First-principles data

## HfTa₂C₃ (space group P3̄m1)
PBEsol results
C33: 563.8 GPa
C44: 259.7 GPa
unscreened plasma energy averaged over polarisation directions: 6.205 eV
Drude plasma frequency for light polarized in the basal plane: 6.265 eV
free-carrier plasma energy in the c direction: 6.084 eV
orientationally averaged ρλ figure of merit: 10.44 10⁻¹⁶ Ω m²

## RbO₃Cl (space group R3m)
PBEsol results
C33: 15.09 GPa
C44: 11.25 GPa
ν (Hill average): 0.254
longitudinal wave speed cL in a polycrystal: 3.026 km s⁻¹
isotropic aggregate VS: 1.738 km s⁻¹
elastic Debye temperature θD: 222.4 K

## InAlN₂ (space group R3̄m)
LDA results
C33: 497.2 GPa
C44: 128.5 GPa
ν (Hill average): 0.240
longitudinal wave speed cL in a polycrystal: 7.753 km s⁻¹
isotropic aggregate VS: 4.532 km s⁻¹
elastic Debye temperature θD: 691.4 K

## calcite-type CdCO₃
PBEsol results
C33: 101.7 GPa
C44: 34.94 GPa
ν (Hill average): 0.347
longitudinal wave speed cL in a polycrystal: 5.485 km s⁻¹
isotropic aggregate VS: 2.652 km s⁻¹
elastic Debye temperature θD: 393.3 K

## BaClI (space group P4/nmm)
PBEsol results
C33: 49.60 GPa
C44: 13.00 GPa
ν (Hill average): 0.303
longitudinal wave speed cL in a polycrystal: 3.099 km s⁻¹
isotropic aggregate VS: 1.649 km s⁻¹
elastic Debye temperature θD: 169.3 K

## W₂MoC₃ (space group P6̄m2)
r²SCAN results
C33: 955.5 GPa
C44: 297.5 GPa
unscreened plasma energy averaged over polarisation directions: 3.493 eV
Drude plasma frequency for light polarized in the basal plane: 3.615 eV
free-carrier plasma energy in the c direction: 3.238 eV
orientationally averaged ρλ figure of merit: 22.82 10⁻¹⁶ Ω m²

## Zr₂TaC₂N (space group P3̄m1)
r²SCAN results
C33: 495.1 GPa
C44: 209.2 GPa
unscreened plasma energy averaged over polarisation directions: 5.665 eV
Drude plasma frequency for light polarized in the basal plane: 6.131 eV
free-carrier plasma energy in the c direction: 4.591 eV
orientationally averaged ρλ figure of merit: 11.94 10⁻¹⁶ Ω m²

## CdAlInSe₄ (space group I4̄)
LDA results
C33: 55.73 GPa
C44: 28.22 GPa
highest Γ-point phonon frequency of the simulation cell: 374.1 cm-1
enthalpy of mixing ΔH_mix from the I4̄ end members CdAl₂Se₄ and CdIn₂Se₄: -2.147 meV/atom
ν (Hill average): 0.275
longitudinal wave speed cL in a polycrystal: 3.516 km s⁻¹

## CdMgSSe (space group P3m1)
PBEsol results
C33: 83.03 GPa
C44: 13.84 GPa
ν (Hill average): 0.368
longitudinal wave speed cL in a polycrystal: 4.323 km s⁻¹
isotropic aggregate VS: 1.974 km s⁻¹
elastic Debye temperature θD: 225.4 K

## PbAs₂O₆ (space group P3̄1m)
PBEsol results
C33: 149.2 GPa
C44: 46.02 GPa
ν (Hill average): 0.296
longitudinal wave speed cL in a polycrystal: 5.567 km s⁻¹
isotropic aggregate VS: 2.994 km s⁻¹
elastic Debye temperature θD: 425.7 K

## theta-Al₂Cu, at 6 GPa
PBEsol results
C33: 233.7 GPa
C44: 35.35 GPa
ν (Hill average): 0.333
longitudinal wave speed cL in a polycrystal: 6.540 km s⁻¹
isotropic aggregate VS: 3.270 km s⁻¹
elastic Debye temperature θD: 455.6 K
experiment: Al2Cu (I4/mcm) at ambient pressure: Poisson's ratio 0.34, Debye temperature 402 K (single crystal, from elastic constants, pulse-echo-overlap elastic constants at 4.2 K)

## delafossite CuGaO₂ (space group R3̄m)
BLYP results
C33: 387.4 GPa
C44: 29.56 GPa
ν (Hill average): 0.322
longitudinal wave speed cL in a polycrystal: 5.971 km s⁻¹
isotropic aggregate VS: 3.057 km s⁻¹
elastic Debye temperature θD: 445.2 K

## NaNbS₂ (space group P6₃/mmc)
PBEsol results
C33: 143.8 GPa
C44: 43.90 GPa
ν (Hill average): 0.237
longitudinal wave speed cL in a polycrystal: 5.993 km s⁻¹
isotropic aggregate VS: 3.517 km s⁻¹
elastic Debye temperature θD: 447.4 K

## Ti₂HfC₃ (space group I4/mmm)
LDA results
C33: 581.3 GPa
C44: 170.6 GPa
ν (Hill average): 0.213
longitudinal wave speed cL in a polycrystal: 8.034 km s⁻¹
isotropic aggregate VS: 4.853 km s⁻¹
elastic Debye temperature θD: 728.5 K

## scheelite-type NaO4I (space group I41/a)
PBEsol results
C33: 51.33 GPa
C44: 14.31 GPa
ν (Hill average): 0.280
longitudinal wave speed cL in a polycrystal: 3.530 km s⁻¹
isotropic aggregate VS: 1.951 km s⁻¹
elastic Debye temperature θD: 268.9 K

## Zr₂VCN₂ (space group P3̄m1)
PBEsol results
remark: doubtful
C33: 470.2 GPa
C44: 199.5 GPa
unscreened plasma energy averaged over polarisation directions: 4.152 eV
Drude plasma frequency for light polarized in the basal plane: 4.174 eV
free-carrier plasma energy in the c direction: 4.106 eV
orientationally averaged ρλ figure of merit: 13.77 10⁻¹⁶ Ω m²